GeBi2S4 in I-4m2 was studied in mBJ (remark: doubtful: so small a gap may close between the k-points), where its computed band gap equals 0.10 eV.
Within r²SCAN, CuC2N3 in Pnma (-2% biaxial strain in the (001) plane) is found to have a computed band gap of 2.84 eV.
Within HSE, ordered Cd0.4Zn0.6Se0.6Te0.4 in Cm (on the lattice of Mg2Zn3Se3Te2) is found to have a computed band gap of 1.69 eV.
C10H4N2S2 in P21/c was studied in HSE06+D3(BJ), where its computed band gap equals 2.56 eV.
Within GGA-PBEsol, potassium calcium bismuth oxide (KCa2BiO5) in Immm (remark: doubtful: two programs disagree under PBEsol) is found to have a computed band gap of 1.23 eV.
AuAlSTe in I212121 was studied in r2SCAN0, where its computed band gap equals 2.01 eV.
Within DFT-LDA, HgCoC4N4Se4 in I-4 (-1.6% biaxial strain in the (001) plane) is found to have a computed band gap of 0.64 eV.
Within PBEsol+U, cesium scandium fluoride (Cs3ScF6) in Fm-3m (on the lattice of Cs3TbF6) is found to have a computed band gap of 5.88 eV.
tin telluride (Sn3Te4) in P21/c was studied in MS0, where its computed band gap equals 0.00 eV.
Ta3Zr2CN4 in P3m1 was studied in HSE, where its computed band gap equals 0.00 eV.
Within PBEsol+U, fluorite TiO2 in Fm-3m is found to have a computed band gap of 1.75 eV. Measurements on TiO2 (tetragonal) find a band gap of 3.05 eV.
Cd4HgS4Te in Cm (+1.6% biaxial strain in the (001) plane) was studied in HSE, where its computed band gap equals 1.06 eV.
the Y-Ni-Mn-Al compound Y3Ni2MnAl3 in P-62m (spins up-up-down) was studied in r²SCAN, where its computed band gap equals 0.00 eV.
Within HSE, indium yttrium selenide (InYSe2) in Cccm is found to have a computed band gap of 0.00 eV.
the Zn-Y-Pd compound ZnY2Pd3 in P4/mmm (+2% biaxial strain in the (001) plane, other dimensions held) was studied in HSE, where its computed band gap equals 0.00 eV.
Hg2Cd2S3Te in Cm was studied in HSE12s, where its computed band gap equals 0.49 eV.
In5As3S3 in Pmm2 was studied in GGA-PBEsol, where its computed band gap equals 0.20 eV.
the Co-Zn-Al-Sn compound Co2Zn2AlSn in Amm2 was studied in r²SCAN, where its computed band gap equals 0.00 eV.
Within r²SCAN, AgCu3 in C2/m is found to have a computed band gap of 0.00 eV.
indium aluminum gallium selenide (In2AlGa3Se6) in P1 (Cm order) was studied in GW (G0W0@PBEsol), where its computed band gap equals 1.65 eV.
Within HSE, Ti3Mo2C2N3 in R3m (at 5 GPa) is found to have a computed band gap of 0.00 eV.
Within HSE, lanthanum platinum arsenide (La2PtAs2) in P63/mmc is found to have a computed band gap of 0.00 eV.
strontium iron tantalum oxide (Sr2FeTaO6) in P4/mmm was studied in r2SCAN+SOC, where its computed band gap equals 0.00 eV. When Sr2FeTaO6 (alloy, Pnma) is measured, the band gap is 2.08 eV (nanostructure, diffuse reflectance).
Within HSE12, LiAgB2S4 in I-4 is found to have a computed band gap of 3.35 eV.
Within HSE, the Pd-Co-Sn compound PdCo2Sn4 in C2/m (+0.8% biaxial strain in the (100) plane) is found to have a computed band gap of 0.00 eV.
Within HSE, the W-Pb compound W3Pb in Pm-3n is found to have a computed band gap of 0.00 eV.
the Zr-Rh-Ga compound ZrRhGa in P63/mmc was studied in HSE, where its computed band gap equals 0.00 eV.
the Cu-Ir-Cd compound Cu3IrCd8 in Pm-3m was studied in HISS, where its computed band gap equals 0.00 eV.
the Cs-Au compound CsAu in Pm-3m (at 2 GPa) was studied in rSCAN, where its computed band gap equals 1.06 eV. As measured, CsAu (Pm-3m) at ambient pressure has an optical gap of 2.6 eV (optical absorption).
Within PBEsol+DMFT, chromium selenide (Cr3Se4) in P-1 (+1.5% biaxial strain in the (001) plane) is found to have a computed band gap of 0.00 eV.
ordered Sr0.5Ca0.5Si0.75Ge0.25N in Pm was studied in HSE, where its computed band gap equals 0.00 eV.
Within HSE, Pb3SeTe2 in P-3m1 is found to have a computed band gap of 1.06 eV.